Simulation summary

rhombohedral Ga<sub>3</sub>AlP<sub>2</sub>As<sub>2</sub> in R3m, no. 160, +3% (11-20) biaxial strain by DFT (r2SCAN) (remark: without LO-TO splitting) -> top optical phonon 408 cm⁻¹
monoclinic SrCdH<sub>2</sub>O<sub>2</sub>F<sub>2</sub> in Pm, no. 6 by r2SCAN+D3(BJ)-ATM (remark: without LO-TO splitting) -> top optical phonon 3594 cm⁻¹
orthorhombic NaNCO in Cmcm, no. 63 by DFT (r2SCAN) (remark: without LO-TO splitting) -> top optical phonon 2200 cm⁻¹
tetragonal Mg<sub>4</sub>CuGa in I422, no. 97 by hybrid DFT (HSE06) (remark: without LO-TO splitting) -> top optical phonon 266 cm⁻¹
hexagonal Sc<sub>2</sub>GeTe in P6<sub>3</sub>/mmc, no. 194, +2.4% uniaxial strain parallel to [11-20] by MACE-MPA-0 (machine-learned potential) (remark: without LO-TO splitting) -> top optical phonon 244 cm⁻¹
Zr3S2Se4 in R3, +2% uniaxial strain along [0001], other dimensions held by r2SCAN+D3(BJ) (remark: without LO-TO splitting) -> top optical phonon 306 cm⁻¹
cubic Y<sub>2</sub>ZnIn in Fm-3m, no. 225, +1% (110) biaxial strain by CHGNet 0.3.0 (machine-learned potential) (remark: without LO-TO splitting) -> top optical phonon 97 cm⁻¹
B2 MnPd in Pm-3m, no. 221, +1.8% shear deformation between [110] and [001] by MACE-MPA-0 (machine-learned potential) (remark: not the ground state; without LO-TO splitting) -> top optical phonon 193 cm⁻¹
Al5N4P in I-4m2 by DFT (PBEsol) (remark: without LO-TO splitting) -> top optical phonon 742 cm⁻¹
monoclinic Co<sub>2</sub>SbAsS<sub>2</sub> in P2<sub>1</sub>, no. 4 by PET-OMat-S+D3(BJ) (machine-learned potential) (remark: without LO-TO splitting) -> top optical phonon 388 cm⁻¹
Y2Se3 in R-3c by hybrid DFT (HSE06) (remark: without LO-TO splitting) -> top optical phonon 202 cm⁻¹
trigonal In<sub>2</sub>NSb in P3m1, no. 156, using the In<sub>2</sub>NAs cell parameters by DFT (r2SCAN) (remark: without LO-TO splitting) -> top optical phonon 561 cm⁻¹
HfCdGa2 in P4/mmm by PET-OMat-S (machine-learned potential) (remark: without LO-TO splitting) -> top optical phonon 184 cm⁻¹
monoclinic AgSbS in C2/m, no. 12 by DFT (r2SCAN) (remark: without LO-TO splitting) -> top optical phonon 294 cm⁻¹
tetragonal TaVRu<sub>2</sub> in P4/mmm, no. 123 by MACE-MPA-0 (machine-learned potential) (remark: without LO-TO splitting) -> top optical phonon 224 cm⁻¹
orthorhombic CsNbS<sub>3</sub> in Amm2, no. 38 by DFT (r2SCAN) (remark: doubtful: it relaxed to a cell whose proportions differ from the given one's by over 8%; without LO-TO splitting) -> top optical phonon 489 cm⁻¹
tetragonal ordered In<sub>0.2</sub>Al<sub>0.8</sub>N in I-4m2, no. 119 by MACE-MPA-0 (machine-learned potential) (remark: without LO-TO splitting) -> top optical phonon 811 cm⁻¹
tetragonal ZrAuGe<sub>2</sub> in P4/mmm, no. 123 by PET-MAD-S 1.6 (machine-learned potential) (remark: without LO-TO splitting) -> top optical phonon 215 cm⁻¹
AgZn3InSe5 in P1 by DFT (r2SCAN) (remark: without LO-TO splitting) -> top optical phonon 232 cm⁻¹
HfZrMoRh in P4mm, at 6 GPa by hybrid DFT (HSE06) (remark: without LO-TO splitting) -> top optical phonon 229 cm⁻¹
trigonal SrMn<sub>2</sub>Sb<sub>2</sub> in P-3m1, no. 164, +2% equibiaxial strain in (0001), other strain components zero by hybrid DFT (HSE06) (remark: not the ground state; doubtful: it relaxed to a cell whose proportions differ from the given one's by over 8%; without LO-TO splitting) -> top optical phonon 173 cm⁻¹
trigonal Be<sub>3</sub>Hg<sub>2</sub>ZnS<sub>6</sub> in P3m1, no. 156, -3.6% (0001) biaxial strain by DFT (PBEsol) (remark: without LO-TO splitting) -> top optical phonon 649 cm⁻¹
rhombohedral BaPdCuGa in R3m, no. 160, +3% (0001) biaxial strain by DFT (r2SCAN) (remark: without LO-TO splitting) -> top optical phonon 167 cm⁻¹
InNbO4 in F-43m, on the lattice of YNbO4 by hybrid DFT (HSE06) (remark: without LO-TO splitting) -> top optical phonon 897 cm⁻¹ [experiment: unstrained InNbO4 (P2/c): highest zone-centre phonon 817 cm⁻¹ (powder, Raman spectroscopy)]